First-principles data

| crystal | space group | system | method | volume per atom [Å³ per atom] | expt. |
|---|---|---|---|---|---|
| Ga3PSb2 | I-4m2 | - | PBEsol | 25 | - |
| orthorhombic WMo | Cmmm | -1% equibiaxial strain in (100) | EAM (force field) | 16 | - |
| trigonal W2SSe2Te | P3m1 | - | r2SCAN+D3(BJ) | 21 | - |
| rhombohedral ZrCu | R-3m | - | PBE | 18 | - |
| orthorhombic Ag6SnSb | Pmm2 | +2% equibiaxial strain in (001) | SevenNet-l3i5 (machine-learned potential) | 20 | - |
| Cs2SiSe4 | C2/m | - | PBE | 39 | volume 35.12 Å³/atom (298 K, diffraction) |
| hexagonal Pt3N | P6322 | - | r2SCAN | 14 | - |
| trigonal Ga3AlN4 | P3m1 | -1.5% [0001] uniaxial strain | PET-OMAD-S+D3(BJ) (machine-learned potential) | 11 | - |
| monoclinic HfZrO4 | Pc | - | PBEsol | 11 | - |
| tetragonal Fe3Cu3Sb2 | P-4m2 | - | MACE-MPA-0 (machine-learned potential) | 14 | - |
| PdTe2 | P-3m1 | - | rev-vdW-DF2 | 25 | volume 23.90 Å³/atom (113 K, diffraction) |
| tetragonal Al2NP | P-4m2 | +1.6% equibiaxial strain in (110) | PET-OMAD-S (machine-learned potential) | 15 | - |